DFT results

Formula & Space group & measured & Theory & Volume [Å³/atom] \\
\hline
NaIn$_3$As$_2$Te$_2$ & Pmc2$_1$ & - & r2SCAN+rVV10 & 32.3 \\
CsAuHg & Imm2 & - & r2SCAN+rVV10 & 30.7 \\
BaMn$_2$SiP & I4mm & - & r2SCAN & 21.3 \\
Bi$_2$CoHfO$_6$ & P2$_1$/c & - & r2SCAN+U & 13.0 \\
CaFe$_2$O$_4$ & P2$_1$/m & - & r2SCAN+U & 12.2 \\
Fe$_2$Mo$_3$O$_8$ & R3m & Fe2Mo3O8 (P63mc): volume 11.20 Å³/atom (diffraction) & r2SCAN+U & 11.7 \\
infinite-layer SrCuO$_2$ & - & - & HSE06 & 13.2 \\
CsFe$_2$P$_2$ & I4/mmm & - & r2SCAN & 22.1 \\
FeCoSi & P3m1 & - & r2SCAN & 10.7 \\
La$_3$TiSb$_5$ & P6$_3$/mcm & - & r2SCAN & 28.1 \\
Ba$_2$CoSbO$_6$ & I4/mmm & - & r2SCAN+U & 13.4 \\
VO & P$\bar{3}$m1 & VO (Fm-3m): volume 8.57 Å³/atom (diffraction) & r2SCAN+U & 10.1 \\